With GGA-PBEsol, we obtain for Na3As-type sodium antimonide a computed minimum direct energy gap of 0.444 eV. As measured, Na3Sb (P63/mmc) has a band gap of 1.1 eV (α).
Calculations on Zr₄O₇Te in Pmm2 (-1.2% uniaxial strain along [010]) with GGA-PBEsol (remark: doubtful: the gap is so narrow that the bands may be crossed or inverted) yield a computed minimum direct energy gap of 0.152 eV.
With rev-vdW-DF2, we obtain for ScIn7N8 in C2/m (-1% uniaxial strain along [001]) (remark: doubtful: the gap is so narrow that the bands may be crossed or inverted) a computed minimum direct energy gap of 0.184 eV.
With GGA-PBE, we obtain for Mg₃BiH₃ in Pm-3m a computed minimum direct energy gap of 1.363 eV.
Calculations on PbTiO₂S in Amm2 (at 8 GPa) with HSE03 yield a computed minimum direct energy gap of 1.484 eV.
Calculations on ordered Ba₀.₅Sr₀.₅HfO₃ in P4/mmm (+2% biaxial strain in the (001) plane) with HSE06@PBE yield a computed minimum direct energy gap of 5.518 eV.
Calculations on ordered In₀.₇₅Al₀.₂₅N in Cm with optB88-vdW yield a computed minimum direct energy gap of 0.320 eV.
With revPBE, we obtain for Na₂YAuI₆ in Fm-3m a computed minimum direct energy gap of 1.838 eV.
Calculations on YSc₂InN₄ in P4mm (-2.25% biaxial strain in the (001) plane) with GW (G0W0 from PBE) yield a computed minimum direct energy gap of 1.234 eV.
With GGA-PBEsol, we obtain for Ga3AlPAs3 in Cm (+2.4% biaxial strain in the (010) plane, other dimensions held) a computed minimum direct energy gap of 0.517 eV.
Calculations on PbZnSSe in P3m1 (-3% uniaxial strain along [0001]) with DFT-LDA (remark: doubtful: the gap is so narrow that the bands may be crossed or inverted) yield a computed minimum direct energy gap of 0.317 eV.
With GGA-PBEsol, we obtain for GaP in R-3m (+1.5% biaxial strain in the (0001) plane) a computed minimum direct energy gap of 0.967 eV. When unstrained GaP (F-43m) is measured, the smallest direct gap is 2.78 eV (E0 end point of the alloy series).
With GGA-PBE, we obtain for Ba2CdB6O12 in R-3 (+3% shear strain between [1-100] and [0001]) a computed minimum direct energy gap of 4.650 eV.
With PW91, we obtain for ordered Cd₀.₂₅Zn₀.₇₅S in P3m1 (+2% biaxial strain in the (0001) plane) a computed minimum direct energy gap of 1.619 eV. As measured, Cd0.25Zn0.75S (alloy, P63mc) has a band gap of 3.2 eV (film, optical absorption).
Calculations on 21R-SiC in R3m (+3.6% biaxial strain in the (0001) plane, other dimensions held) with GGA-PBE yield a computed minimum direct energy gap of 2.862 eV. As measured, unstrained SiC (cubic, F-43m) has a smallest direct gap of 6.0 eV (300 K).
Calculations on GeZr₂O₆ in Immm (at 4 GPa) with r²SCAN yield a computed minimum direct energy gap of 1.563 eV.
With HSE, we obtain for cuprous aluminum tetrachloride (CuAlCl₄) in Cmmm (at 6 GPa) a computed minimum direct energy gap of 3.356 eV. Experimentally, CuAlCl4 (P-42c) at ambient pressure has an optical gap of 4.3 eV (powder, diffuse reflectance edge).
With HSE06@PBE, we obtain for Pb3SeO6 in Cmcm (at 3 GPa) a computed minimum direct energy gap of 2.965 eV.
With HSE06@PBE, we obtain for a two-dimensional (2D) nanosheet of CdSn₅O₆ (on the lattice of MgSn5O6) a computed minimum direct energy gap of 2.393 eV.
With HSE03, we obtain for Cs₂LiAlH₆ in Fm-3m a computed minimum direct energy gap of 3.554 eV.
With PBE0@PBE, we obtain for Ba2CdO3 in C2/c a computed minimum direct energy gap of 4.316 eV.
With HSE06@PBE, we obtain for a two-dimensional (2D) nanosheet of ordered Hf₀.₅Zr₀.₅S₂ (+2.4% uniaxial strain along a shortest lattice vector) a computed minimum direct energy gap of 2.171 eV.
Calculations on ordered Ga₀.₅Al₀.₅P₀.₇₅As₀.₂₅ in Amm2 (+2.4% uniaxial strain along [010], other dimensions held) with HSE06@PBE yield a computed minimum direct energy gap of 2.087 eV.
Calculations on stishovite (SiO2) in P42/mnm with MS2 yield a computed minimum direct energy gap of 6.000 eV. Experiment gives SiO2 (P42/mnm) an optical gap of 8.75 eV (single crystal, 290 K, optical absorption threshold).
Calculations on ordered Cd₀.₅Hg₀.₂₅Zn₀.₂₅S in P3m1 (-1.6% biaxial strain in the (0001) plane) with TPSS yield a computed minimum direct energy gap of 0.775 eV.
With HSE, we obtain for ceria (CeO₂) (+3% uniaxial strain along [111]) a computed minimum direct energy gap of 3.565 eV. In the lab, unstrained CeO2 (cubic fluorite, Fm-3m) shows a smallest direct gap of 3.27 eV (powder, UV-vis absorption).
With HSEsol, we obtain for germanium dioxide (GeO₂) in P4₁2₁2 (at 6 GPa) a computed minimum direct energy gap of 5.172 eV. Experimentally, GeO2 (rutile, P42/mnm) at ambient pressure has a band gap of 4.68 eV (10 K, optical absorption).
With GW (G0W0 from LDA), we obtain for ordered MgBr₁.₅I₀.₅ in P3m1 a computed minimum direct energy gap of 4.709 eV.
Calculations on ScInO₃ in R3c (+1.5% biaxial strain in the (10-10) plane) with GGA-PBE yield a computed minimum direct energy gap of 2.767 eV.
Calculations on Ba₃ZrTi₂O₉ in Pmm2 (at 1.5 GPa) with r2SCAN+rVV10 yield a computed minimum direct energy gap of 2.929 eV.
With DFT-LDA, we obtain for a two-dimensional (2D) nanosheet of ordered In₀.₅Ga₀.₅S₀.₅Se₀.₅ (+3% biaxial strain in its plane) a computed minimum direct energy gap of 1.353 eV.
With vdW-DF-cx, we obtain for ordered Mg₀.₅Zn₀.₅O in P4/mmm (-1.5% biaxial strain in the (001) plane) a computed minimum direct energy gap of 2.869 eV. Experiment gives Mg0.5Zn0.5O (alloy, P63mc) a band gap of 4.5 eV (film).